DFT results

At the r2SCAN+rVV10 level, V2C (P-3m1) shows a volume of 10.7 Å³/atom. Experimentally, V2C (Pbcn) has a volume of 10.99 Å³/atom (diffraction).
At the r2SCAN+rVV10 level, Ca2Mg2P3 (C2/m) shows a volume of 21.6 Å³/atom.
At the r²SCAN level, Mg2ZrCu (P4/mmm) shows a volume of 18.8 Å³/atom.
According to r2SCANh, WMoO4 (P-1) has a volume of 11.2 Å³/atom.
According to r²SCAN, Ga2GeTe (I-42d) has a volume of 26.5 Å³/atom.
According to r2SCAN+rVV10, ordered Mg0.5Cd0.5Se (P-4m2) has a volume of 27.2 Å³/atom.
At the HSEsol level, Mg8Cd23GeSe32 (P-42m) shows a volume of 27.5 Å³/atom.
At the r2SCAN+rVV10 level, AcSb (Fm-3m) shows a volume of 38.8 Å³/atom.